Calculated properties

Within PET-OMAD-S (machine-learned potential), Cu6Hf2TaAs6 (space group #162) (-3% (11-20) biaxial strain) is found to have a mean atomic volume of 15.9 A^3/atom. SiCoGe (space group #62) (-2% axial strain in the [010] direction) was studied in DFT-PBEsol, where its mean atomic volume equals 13.8 A^3/atom. CoPt4Cu3 (space group P3m1) was studied in PET-OMat-S (machine-learned potential), where its mean atomic volume equals 13.9 A^3/atom. Within DFT-PBEsol, PbGe4S2Te3 (space group Cm) is found to have a mean atomic volume of 24.6 A^3/atom. Within PET-OMat-S (machine-learned potential), V4GaC2As (space group P-6m2) is found to have a mean atomic volume of 12.0 A^3/atom. Within MACE-MPA-0 (machine-learned potential), ScCu3AlO6 (space group #160) is found to have a mean atomic volume of 11.3 A^3/atom. Within PET-OMat-S (machine-learned potential), CeRhIn (space group #189) (-1.5% (0001) biaxial strain) is found to have a mean atomic volume of 21.9 A^3/atom. YAgCuGa (space group #216) was studied in DFT (LDA), where its mean atomic volume equals 16.9 A^3/atom. Within DFT-PBEsol, La6GaPb2 (space group #38) (remark: doubtful: it relaxed to a cell whose proportions differ from the given one's by over 8%) is found to have a mean atomic volume of 31.2 A^3/atom. Within r²SCAN+D3(BJ), RbTaH6 (space group #47) (pressurized to 2.5 GPa) is found to have a mean atomic volume of 10.8 A^3/atom. Within HSE06+D3(BJ), C10H20N6NiO8S2 (space group #2) (pressurized to 0.5 GPa) (remark: doubtful: the cell isn't fully relaxed) is found to have a mean atomic volume of 8.8 A^3/atom. In the lab, C10H20N6NiO8S2 (P-1) at ambient pressure shows a volume of 9.36 Å³/atom (293 K, diffraction). Within DFT (LDA), BaRh3Zn2 (space group P6/mmm) is found to have a mean atomic volume of 17.2 A^3/atom. Within rev-vdW-DF2, CaYPd2Sn2 (space group #164) is found to have a mean atomic volume of 23.1 A^3/atom. Within r²SCAN+D3(BJ), SiSe2 (silicon(IV) selenide) (space group #205) is found to have a mean atomic volume of 19.1 A^3/atom. Experimentally, SiSe2 (Ibam) has a volume of 28.25 Å³/atom (diffraction). trirutile-type magnesium ditantalate (-4.5% (001) biaxial strain) was studied in DFT-PBEsol, where its mean atomic volume equals 10.7 A^3/atom. Experimentally, unstrained MgTa2O6 (P42/mnm) has a volume of 11.38 Å³/atom (diffraction). TaW2Cu (space group #225) was studied in EAM (force field), where its mean atomic volume equals 15.5 A^3/atom.